Simulation summary

[DFT (LDA)] MoNi₃ in P6₃/mmc, No. 194: ΔEf = -0.09 eV atom⁻¹
[DFT-r2SCAN] In₂Ga₄As₃Sb₃ in P3m1, No. 156: ΔEf = -0.31 eV atom⁻¹
[AK13] CdHgZn₆Te₈ in P3m1, No. 156: conduction-band effective mass = 0.18 m_e
[HSE12] CsAuZnSe2 in Cmme: computed minimum direct band gap = 3.145 eV
[WC] CaCu₂As₂ in P3̄m1, No. 164: N(E) within ~0.2 eV of EF = 0.582 states/eV per atom
[DFT-PBEsol] SrYAl2 in Amm2: volumetric mass density = 3.564 g/cm3, average nearest-neighbour interatomic distance = 2.950 angstrom, a-axis lattice constant = 4.524 angstrom, lattice constant b = 3.824 angstrom, cell length c = 12.42 angstrom, mean Y-site bond distance (CN = 6) = 3.109 angstrom
[MS1] Sc₂InGaN₄ in R3̄m, No. 166: cell volume per atom = 11.3 Å3/atom
[DFT-PBEsol] ordered Mg₀.₄Cd₀.₆S in R3m, No. 160, +1.5% biaxial strain in the (0001) plane: cell volume per atom = 24.2 Å3/atom
[DFT-PBEsol] Pb₂CdS₂Se in P3̄m1, No. 164: cell volume per atom = 24.4 Å3/atom
[PET-OMat-S+D3(BJ) (machine-learned potential)] NaAlSe₂ in C2/c, No. 15, +1.6% biaxial strain in the (001) plane (remark: doubtful: it relaxed to a cell whose proportions differ from the given one's by over 8%; without LO-TO splitting): highest phonon wavenumber at q = 0 (without LO–TO splitting) = 409 cm^-1
[rev-vdW-DF2] Ti₂Ni₂Si in Immm, No. 71: computed electronic band gap = 0.00 eV
[DFT-r2SCAN] SrCdBiF in P4/nmm, No. 129: cell volume per atom = 24.6 Å3/atom
[PET-OMat-S (machine-learned potential)] HgCdSn₂Se₄ in C2/m, No. 12: cell volume per atom = 26.2 Å3/atom
[MS-PBEl] CoNiGeSi in Pmn2₁, No. 31 (remark: doubtful: it includes the strain energy of another functional's geometry): ΔEf = -0.39 eV atom⁻¹
[DFT-HSE06] Hf₃Co₃Ni₃In₂Ga in Imm2, No. 44: net magnetization = 0.50 μB per atom
[HSE03] Cu₃AsSe₄ in I4̄2m, No. 121: cell volume per atom = 21.7 Å3/atom
[DFT-r2SCAN] HfTaSi₂O₇ in C2, No. 5: volumetric mass density = 6.777 g/cm3, average nearest-neighbour interatomic distance = 1.713 angstrom, a-axis lattice constant = 6.621 angstrom, lattice constant b = 7.834 angstrom, cell length c = 5.040 angstrom, conventional-cell β = 98.49 °
[DFT-HSE06] Nb4B2SnSb in P-6m2 (remark: doubtful: it includes the strain energy of another functional's geometry): ΔEf = -0.57 eV atom⁻¹
[AM05] CuHf₃N₄ in Pm3̄m, No. 221: cell volume per atom = 11.0 Å3/atom
[DFT-HSE06] CdInSbTe in R3m, No. 160: computed minimum direct band gap = 0.720 eV
[DFT-PBEsol] Ca₄P₂ClI in R3̄m, No. 166: bulk modulus B = 38 GPa
[B1WC] CsFeF₆ in R3̄m, No. 166: net magnetization = 0.38 μB per atom
[DFT-PBEsol] trigonal BaSi2 in P-3m1, +1.5% biaxial strain in the (0001) plane, other dimensions held: computed electronic band gap = 0.00 eV; vs measured: unstrained BaSi2 (phase not stated): band gap 1.3 eV (approximate value)
[DFT-r2SCAN] GaAl₂B₂Sb₅ in R3m, No. 160, -1.5% uniaxial strain along [0001]: average transverse strain = 0.336 %
[DFT (LDA)] MgPb3SnSe5 in R3m: computed electronic band gap = 0.00 eV
[DFT-PBEsol] MgHfPd₂ in Fm3̄m, No. 225: N(E) within ~0.2 eV of EF = 0.579 states/eV per atom, average vF = 5.966 10⁵ m/s, Voigt–Reuss–Hill shear modulus = 44.31 GPa, Hill-averaged Young's modulus = 120.5 GPa, elastic stiffness coefficient c11 = 180.5 GPa, elastic stiffness coefficient c12 = 125.0 GPa
[r2SCAN+SOC] SrAg₃Ga in I4mm, No. 107: ΔEf = -0.23 eV atom⁻¹
[DFT-r2SCAN] Ca4SeTe3 in R3m: volumetric mass density = 3.083 g/cm3, average nearest-neighbour interatomic distance = 2.974 angstrom, a-axis lattice constant = 4.895 angstrom, cell length c = 48.44 angstrom, mean Ca-site bond distance (CN = 4) = 3.010 angstrom
[DFT-PBEsol] CdAlBiS in R3m, No. 160: lowest optical phonon frequency at Γ (imaginary shown as negative) = 38.00 cm^-1
[TM] TiTaNi₂Si₂ in Amm2, No. 38: ΔEf = -0.46 eV atom⁻¹
[MACE-MPA-0 (machine-learned potential)] V2TaSi2 in P4/mbm: Voigt–Reuss–Hill shear modulus = 113.3 GPa, Hill-averaged Young's modulus = 284.9 GPa, elastic stiffness coefficient c11 = 375.5 GPa, elastic stiffness coefficient c12 = 130.0 GPa, elastic stiffness coefficient c13 = 128.3 GPa, elastic stiffness coefficient c33 = 261.4 GPa
[evGW0@PBEsol] 3R-copper gallium oxide: computed minimum direct band gap = 3.553 eV; vs measured: CuGaO2 (Pna21): optical gap 1.47 eV (at an unstated temperature, by diffuse reflectance, on a powder)